{"formula": "hexagonal silver(I) chloride", "sg": "P6₃mc", "xc": "GGA-PBEsol", "B_0 [GPa]": 39, "measured": "AgCl (Fm-3m): bulk modulus = 44.1 GPa"}
{"formula": "monoclinic CsRbGe₂Cl₆", "sg": "Pm", "xc": "PET-MAD-S 1.6 (machine-learned potential)", "B_0 [GPa]": 11}
{"formula": "tetragonal intermetallic MnFeNi₆", "sg": "P4/mmm", "xc": "MEAM (force field)", "B_0 [GPa]": 181}
{"formula": "VRe3P4", "sg": "Pmm2", "xc": "PET-OMat-S (machine-learned potential)", "B_0 [GPa]": 225}
{"formula": "zinc-blende gallium(III) nitride", "xc": "MACE-MPA-0 (machine-learned potential)", "B_0 [GPa]": 153, "measured": "GaN (hexagonal, P63mc): bulk modulus = 188 GPa"}
{"formula": "monoclinic PtPd₂NiSi₄ (platinum palladium nickel silicide)", "sg": "Pm", "xc": "PET-OMat-S (machine-learned potential)", "B_0 [GPa]": 155}
{"formula": "rhombohedral Hf₂ZrCr₂N₅ (hafnium zirconium chromium nitride)", "sg": "R3m", "xc": "MACE-MPA-0 (machine-learned potential)", "B_0 [GPa]": 227}
{"formula": "tetragonal HfRuPdSi₂ (hafnium ruthenium palladium silicide)", "sg": "I4̄m2", "xc": "PET-OMat-S (machine-learned potential)", "B_0 [GPa]": 181}
{"formula": "tetragonal indium zinc sulfide", "sg": "I4̄", "xc": "PBE+D3", "B_0 [GPa]": 41}
{"formula": "cubic ordered InSb₀.₂₅P₀.₇₅", "sg": "P4̄3m", "xc": "GFN1-xTB (tight binding)", "B_0 [GPa]": 62}
{"formula": "BiIn2GaO6", "sg": "R3", "xc": "MACE-MPA-0 (machine-learned potential)", "B_0 [GPa]": 143}
{"formula": "cubic ferrous sulfide", "sg": "Fm3̄m", "xc": "GGA-PBEsol", "remark": "not the ground state; doubtful", "B_0 [GPa]": 86, "measured": "FeS (P-62c): bulk modulus = 73 GPa (300 K, compression data)"}